{"formula": "HN2Re", "sg": "Pmn2_1", "xc": "r2SCAN+rVV10", "D_calc [g/cm3]": 9.97, "decomposition energy ΔE_d (compound minus competing phases) [meV/atom]": -97, "cohesion energy [eV per atom]": 5.26}
{"formula": "fcc lanthanum metal", "xc": "r2SCAN+rVV10", "bulk elastic modulus [GPa]": 24, "experiment": "bulk modulus = 24.8 GPa (fcc)"}
{"formula": "CHf4N3", "sg": "Pm-3m", "xc": "r²SCAN", "net magnetization [μ_B/atom]": 0.00}
{"formula": "As20BiGa19", "sg": "I-4", "xc": "r2SCANh", "E_f [eV per atom]": -0.42}
{"formula": "Be2PoTe", "sg": "Pmc2_1", "xc": "HSE06", "calculated lowest direct bandgap [eV]": 2.61}
{"formula": "LiCr4N5", "sg": "P-1", "xc": "r²SCAN", "E_f [eV per atom]": -0.75}
{"formula": "Ca2O4Ti", "sg": "Pbam", "xc": "HSE06", "E_f [eV per atom]": -3.16}
{"formula": "Na2LiSi3B3", "sg": "P63/mcm", "xc": "r²SCAN", "net magnetization [μ_B/atom]": 0.00}
{"formula": "Dy2GaRu2Si3", "sg": "P2_1/m", "xc": "PBEsol", "modulus of rigidity (G) [GPa]": 76, "elastic modulus (E) [GPa]": 190}
{"formula": "CCo2N", "sg": "P-6m2", "xc": "PBEsol", "modulus of rigidity (G) [GPa]": 101, "elastic modulus (E) [GPa]": 274}
{"formula": "sodium cuprate(III)", "sg": "C2/m", "xc": "r2SCAN+U+rVV10", "E_f [eV per atom]": -1.11}
{"formula": "Al7In5S18", "sg": "P1", "case": "(2 -1 0) slab", "xc": "r²SCAN", "γ_surf [J m-2]": 0.51}
{"formula": "AlLi7Nb2O10", "sg": "P1", "xc": "HSE06", "calculated band gap E_g [eV]": 5.01}
{"formula": "Ti16WRu15", "sg": "Fm-3m", "case": "(210) surface", "xc": "r²SCAN", "γ_surf [J m-2]": 3.11}
{"formula": "Al2HfNb", "sg": "I4/mmm", "xc": "r²SCAN", "mean energy for a set of vacant lattice sites [eV]": 1.99}
{"formula": "CoLaSi", "sg": "P4/nmm", "case": "(0 0 1) slab", "xc": "r²SCAN", "work function [eV]": 2.16, "experiment": "CoLaSi (P4/nmm): work function = 2.7 eV"}